First-principles data

Experimentally, unstrained BiFeO3 (R3c) has a volume of 12.46 Å³/atom (298 K, diffraction). rhombohedral BiFeO3 (R3c) (-2.25% biaxial strain in the (0001) plane) was studied in MACE-MPA-0 (machine-learned potential), where its V/N equals 13 A^3/atom.
V2ScYO6 (P-3m1, No. 164) was studied in GGA-PBE, where its V/N equals 12 A^3/atom.
Pd6PtFe7 (P4/mmm, No. 123) (+0.75% isotropic strain within the (001) plane) was studied in EAM (force field), where its V/N equals 13 A^3/atom.
Within GGA-PBEsol, AgNaCl2 (P3m1, No. 156) is found to have a V/N of 21 A^3/atom.
Within GGA-PBE, PrFe3Ni7 (R-3c) is found to have a V/N of 14 A^3/atom.
Experiment gives Ir4EuB4 (P42/n) a volume of 12.84 Å³/atom (diffraction). Within PBE+U, Ir4EuB4 (P4_2/n, No. 86) is found to have a V/N of 13 A^3/atom.
Within MACE-MPA-0+D3(BJ) (machine-learned potential), ordered ZnSn0.5Si0.5O3 (R3, No. 146) is found to have a V/N of 10 A^3/atom.
Within r²SCAN, MgCaF4 (P4/mmm, No. 123) is found to have a V/N of 12 A^3/atom.
Pd3NiGe4 (Pm, No. 6) (+1.2% isotropic strain within the (001) plane) was studied in MACE-MPA-0 (machine-learned potential), where its V/N equals 16 A^3/atom.
Within PET-OMat-S (machine-learned potential), Ni3CoO4 (Cmmm, No. 65) (under uniaxial strain of +2% in the [001] direction) is found to have a V/N of 10 A^3/atom.
Within PBE+D3(BJ), ZrBaTe6 (Amm2, No. 38) (-0.75% isotropic strain within the (001) plane) is found to have a V/N of 30 A^3/atom.
In the lab, AgSc (Pm-3m) shows a volume of 19.86 Å³/atom (diffraction). B2 AgSc (Pm-3m, No. 221) was studied in GGA-PBEsol, where its V/N equals 19 A^3/atom.
In the lab, LaAs2 (Cc) shows a volume of 24.90 Å³/atom (295 K, diffraction). Within MACE-MPA-0 (machine-learned potential), LaAs2 (Cmce, No. 64) is found to have a V/N of 25 A^3/atom.
Measurements on PdPbO2 (Imma) find a volume of 15.05 Å³/atom (diffraction). PdPbO2 (Imma, No. 74) was studied in GGA-PBEsol, where its V/N equals 15 A^3/atom.
Within PET-MAD-S 1.6 (machine-learned potential), InBPAs (P3m1) is found to have a V/N of 19 A^3/atom.
NiPtFe2 (P4/mmm, No. 123) was studied in RPBE, where its V/N equals 13 A^3/atom.
ordered Li3P0.5As0.5 (P-6m2, No. 187) (+4.5% isotropic strain within the (10-10) plane) was studied in GGA-PBE, where its V/N equals 17 A^3/atom.
MgCaO2 (Fd-3m, No. 227) was studied in GGA-PBE, where its V/N equals 12 A^3/atom.
HfZn2SiO6 (R3, No. 146) was studied in GGA-PBEsol, where its V/N equals 10 A^3/atom.
In experiments on Cr2MnS4 (Fd-3m), the volume is 18.45 Å³/atom (diffraction). spinel Cr2MnS4 (Fd-3m, No. 227) was studied in MACE-MPA-0 (machine-learned potential) (remark: not the ground state), where its V/N equals 19 A^3/atom.
As measured, Ge (Fd-3m) has a volume of 22.64 Å³/atom (298 K, diffraction). Within GFN1-xTB (tight binding), 4H-Ge (P6_3/mmc, No. 194) is found to have a V/N of 24 A^3/atom.
Within rigid-ion Morse (force field), ordered Sn0.5Si0.5O2 (Cmmm, No. 65) (-0.75% isotropic strain within the (001) plane) is found to have a V/N of 10 A^3/atom.
Ga2InSb2As (I-4m2, No. 119) was studied in GGA-PBE, where its V/N equals 30 A^3/atom.
Experimentally, Zr3GeO8 (I-42m) has a volume of 10.91 Å³/atom (diffraction). Within rigid-ion Morse (force field), Zr3GeO8 (I-42m) is found to have a V/N of 11 A^3/atom.
Experiment gives Cu (Fm-3m) a volume of 11.60 Å³/atom (diffraction). Cu was studied in revPBE, where its V/N equals 12 A^3/atom.
Within SevenNet-l3i5 (machine-learned potential), VTiO3 (Pm-3m) (at 4 GPa) is found to have a V/N of 11 A^3/atom.
Within WC, NbBiPb2O6 (P4/mmm, No. 123) is found to have a V/N of 15 A^3/atom.
ZrTaGe2 (P4/mmm) was studied in GGA-PBEsol, where its V/N equals 19 A^3/atom.
As measured, unstrained BN (F-43m) has a volume of 5.91 Å³/atom (diffraction). Within PET-OMAD-S (machine-learned potential), w-BN (P63mc) (-0.8% uniaxial strain along [11-20]) is found to have a V/N of 6 A^3/atom.
Within r²SCAN, Co4WTa (P-6m2, No. 187) is found to have a V/N of 12 A^3/atom.
Pt3Co3FeMn (P4mm, No. 99) was studied in PET-OMat-S (machine-learned potential), where its V/N equals 13 A^3/atom.
HfTa3Si4 (Pm) was studied in LDA, where its V/N equals 15 A^3/atom.